Formula  Symmetry  Functional  Volume [Å3/atom]  experimental value
trifluorophosphine  #186  r2SCAN+D4  17.2  -
NdMnIr₃B  #191  r²SCAN  15.6  -
Ba₂AuP  #141  r²SCAN  36.8  -
magnesium fluoride  #87  r²SCAN  13.4  MgF2 (P42/mnm): volume = 10.73 Å³/atom (diffraction)
Mn₂CoCuSb₂  #122  r²SCAN  17.5  -
FrRa₂SbBr₂  #194  r2SCAN+rVV10  46.9  -
Tl₂Hg₃O₄  #15  r2SCAN+rVV10  18.9  -
LuScBe₂Ga₂  #156  r²SCAN  16.1  -
Ra2BaAg3P3  P-62m  r²SCAN  27.3  -
La₂MgSi₂  #127  GGA-PBE  25.3  -
Co₃CdN  #221  r²SCAN  11.2  volume = 11.34 Å³/atom (diffraction)
Be₂CrCl₆  #12  r2SCAN+rVV10  22.3  -